Simulation summary

* orthorhombic ordered Hf0.5Zr0.5O2 [Cmmm], +1.5% equibiaxial strain in (001): DFT (PBEsol) volume per atom 12.8 Å3/atom
* ordered In0.5Ga0.5S, free-standing 2D crystal, -1% in-plane biaxial strain: HSEsol (remark: doubtful) conduction band minimum below the vacuum level 3.99 eV
* tetragonal ordered SrHf0.5Zr0.5O3 [P4/mbm]: DFT (PBEsol) (remark: doubtful) direction-averaged hole mass m_h (harmonic mean) 0.827 m_0
* monoclinic Pd3Co2NiSi3 [Pm], same cell size and shape as Pd3Pt2NiSi3: DFT (PBEsol) mean density of states in a window of roughly ±0.2 eV centred on E_F 0.674 states/eV per atom, spin polarisation in the vicinity of the Fermi level -38.33 %, largest on-site spin moment 0.933 μB
* rhombohedral Al2O3 [R3m], uniaxial strain ε = +0.8% along [0001]: DFT (PBE) calculated energy gap 3.99 eV; vs expt.: unstrained Al2O3 (phase not stated): band gap 8.7 eV (approximate value)
* hexagonal RhTe [P63mc]: WC+SOC mean density of states in a window of roughly ±0.2 eV centred on E_F 0.636 states/eV per atom
* rhombohedral ZnHfP2 [R3m]: PET-MAD-S 1.6 (machine-learned potential) bulk elastic modulus 70 GPa
* hexagonal Sr3Cr2MnO9 [P63/mmc]: PBE+U magnetic moment 0.00 μB per atom
* hcp Hf, under 1.5 GPa pressure: r2SCAN meta-GGA volume per atom 22.2 Å3/atom; vs expt.: Hf (P63/mmc) at ambient pressure: volume 22.38 Å³/atom (diffraction)
* GeVCSn [P3m1]: r2SCAN meta-GGA mean density of states in a window of roughly ±0.2 eV centred on E_F 0.475 states/eV per atom
* PbGe2SiO8 [Imm2], at 4 GPa: DFT-LDA volume per atom 9.7 Å3/atom
* monoclinic TiVMoSi6 [P2]: WC volume per atom 13.3 Å3/atom
* InScN2 [P3m1]: DFT (PBEsol) (remark: doubtful) direction-averaged hole mass m_h (harmonic mean) 0.581 m_0
* hexagonal ZrBeSi [P63/mmc], -3% equibiaxial strain in (11-20): SCAN calculated energy gap 0.00 eV
* LaSbSc2O6 [R32], at 16 GPa: DFT (PBEsol) conduction-band effective mass 0.37 m_0
* wurtzite BN: rev-vdW-DF2 ΔE_f -1.35 eV/atom; vs expt.: formation enthalpy -263.2 kJ/mol, or -1.364 eV/atom (powder, 298.15 K, fluorine bomb calorimetry)
* Pu2C3-type La2C3, -1.6% equibiaxial strain in (001): DFT (PBE) calculated density 6.206 g cm⁻³, mean nearest-neighbour (NN) spacing 1.862 Å, smallest first-neighbour distance of lanthanum 2.664 Å, maximum first-shell La–neighbour separation r_max 3.034 Å, perpendicular strain ε_⊥ along the (001) normal 1.054 %; vs expt.: unstrained La2C3 (I-43d): density 6.08 g/cm³
* TaWC [P3m1], on the lattice of HfWC: rev-vdW-DF2 calculated energy gap 0.00 eV
* α-Li2O, under 1.5 GPa pressure: DFT (PBEsol) direction-averaged hole mass m_h (harmonic mean) 1.298 m_0
* GaAl6N7 [R3m], at 20 GPa: DFT (PBEsol) calculated smallest valence-to-conduction band gap at the same k-point 3.762 eV
* triclinic Se5S [P1]: PET-OMat-S+D3(BJ) (machine-learned potential) volume per atom 24.9 Å3/atom
* CdHgZnTe3 [P3m1]: DFT (PBE) (remark: without LO-TO splitting) highest phonon wavenumber at q = 0 (without LO–TO splitting) 203 cm^-1
* orthorhombic BaSnZr2O6 [Amm2]: RPBE conduction-band effective mass 0.73 m_0
* monoclinic SnGe2N4 [P21/m]: MACE-MPA-0 (machine-learned potential) volume per atom 14.1 Å3/atom